Simulation summary

Mg2Ti3O8 [C2/m], (100) surface, 9.7 Å film; PBE+U; electron affinity (EA) 2.52 eV
Ga2AlP2Sb [P3m1], (11-20) surface, 8.1 Å film; rSCAN; electron affinity (EA) 4.13 eV
trigonal Ga2AlP2As [No. 156], Te_As defect, 1 of 4 replaced; DFT-PBEsol (remark: doubtful); energy of substitution 1.12 eV
CsCl-type LaHg [No. 221]; MACE-MPA-0 (machine-learned potential); volume 30.1 Å³ per atom [experiment: volume 28.85 Å³/atom (diffraction)]
alpha-Zr [No. 194], (10-11) facet, d_slab = 12.1 Å; DFT (LDA); surface energy σ 1.82 J/m² [experiment: Zr (α (hcp), P63/mmc): mean surface energy 1.9 J/m²]
orthorhombic PdAuSn8 [No. 21]; optB88-vdW (remark: doubtful: it includes the strain energy of another functional's geometry); formation energy from the elements -0.15 eV per atom
trigonal PtSeTe [No. 156], (11-20) facet, d_slab = 7.8 Å; rev-vdW-DF2; near-Fermi-level density of states (DOS, window half-width ≈ 0.2 eV) 0.697 states/eV per atom
β-Sn [No. 141], (110) facet, d_slab = 6.3 Å; DFT-PBE; surface energy σ 0.58 J/m² [experiment: Sn (I41/amd): mean surface energy 0.673 J/m² (at melting point, in vacuum, zero creep)]
tetragonal MgTa2O6 [No. 136]; DFT-PBEsol; cell length a 4.715 angstrom; c lattice constant 9.162 angstrom; density ρ 7.861 g/cm³; ⟨d_NN⟩ 1.984 angstrom; minimum interatomic distance 1.967 angstrom [experiment: a = 4.713, c = 9.187 Å (trirutile)]
LiNbO3-type LiTaO3, (11-20) facet, d_slab = 5.1 Å; DFT-PBE; VBM depth below vacuum 6.42 eV
diamond cubic Si [Fd-3m], (111) surface, 9.4 Å film, hydrogen-capped; DFT-PBE; electron affinity (EA) 3.69 eV
trigonal ZrTe2 [No. 164], nanosheet, layer count 4; PBE+D3(BJ); ⟨d_NN⟩ 2.883 angstrom; distance between the outermost atomic planes 23.31 angstrom; average layer-to-layer distance 6.548 angstrom
monoclinic In2GaAlSb3As [No. 8]; PET-OMAD-S (machine-learned potential); incompressibility 47 GPa
triclinic ordered Sb2Se0.5Te2.5 [No. 1], neutral Se_Sb defect (site 1 of 4), 30 atoms per supercell, pure elements as reference; SevenNet-l3i5 (machine-learned potential); defect formation energy 0.87 eV
triclinic InAl5As6 [No. 1]; DFT-PBEsol; calculated largest energy gap near the Fermi level 1.333 eV; calculated ε(lowest unoccupied) − ε(highest occupied) 1.333 eV
orthorhombic Ga3Sb2As [No. 44], neutral H_i defect, 30 atoms per supercell, pure elements as reference; DFT-r2SCAN; defect formation energy 1.65 eV
tetragonal ZrN [No. 139], C_N defect, 6.25% C doping, -0.75% biaxial strain in the (001) plane; DFT-PBE; cell length a 3.224 angstrom; c lattice constant 4.619 angstrom; average nearest-neighbor distance at the 6-coordinate dopant site 2.276 angstrom; relative variation of the volume per atom 0.235 %
Mg4Zn3O7 [Cm]; DFT-PBEsol; calculated largest energy gap near the Fermi level 2.478 eV; calculated ε(lowest unoccupied) − ε(highest occupied) 2.478 eV
trigonal CoNi2Si6 [No. 164], (11-20) facet, d_slab = 5.7 Å; MACE-MPA-0 (machine-learned potential); surface energy σ 1.34 J/m²
monoclinic BiSbTe3 [No. 8], nanosheet, 1 layer thick; PBE+D3(BJ) (remark: doubtful); electron affinity (EA) 3.82 eV
rhombohedral Zn2HfSnO6 [No. 146], neutral V_Hf defect, simulation box of 40 atoms; DFT-r2SCAN; total spin moment m_s of the cell 4 μB; maximum spin magnetic moment on a single atom 0.573 μB
rhombohedral Al2CS [No. 160]; DFT-r2SCAN; volume 15.4 Å³ per atom
rhombohedral Ba2N [No. 166], (11-20) facet, d_slab = 9.8 Å; DFT-r2SCAN; work function 2.15 eV
rhombohedral CoCuSi4 [No. 166], Ag_Cu defect, 1 of 4 replaced; vdW-DF-C09; near-Fermi-level density of states (DOS, window half-width ≈ 0.4 eV) 0.289 states/eV per atom
rhombohedral ZnS [No. 160], neutral V_Zn defect (site 1 of 4), 32-atom supercell, Zn-rich conditions; LAK (remark: doubtful: it includes the strain energy of another functional's geometry); defect formation energy 4.69 eV
tetragonal CoNiSi2 [No. 123]; DFT-PBEsol; volume 10.6 Å³ per atom
trigonal Mo2S2SeTe [No. 156], neutral V_Se defect, simulation box of 24 atoms; DFT (LDA); total spin moment m_s of the cell 0.004 μB; maximum spin magnetic moment on a single atom 0.001 μB
Si2Ge2H, sheet, with Br for the outermost H; DFT (LDA); VBM depth below vacuum 5.69 eV
orthorhombic InAl2P3 [No. 44], (010) facet, d_slab = 5.9 Å; DFT-PBE (remark: doubtful: it includes the strain energy of another functional's geometry); surface energy σ 0.91 J/m²
2H-WS2 [P63/mmc], sheet, 4 layers; rev-vdW-DF2; energy of cleavage 0.39 J/m²
FeB-type TiSi [Pnma], (001) surface, 19.9 Å film; DFT (LDA); near-Fermi-level density of states (DOS, window half-width ≈ 0.2 eV) 0.602 states/eV per atom
CeRuPO [P4/nmm], (100) surface, 6.0 Å film; MACE-MPA-0 (machine-learned potential); surface energy σ 1.45 J/m²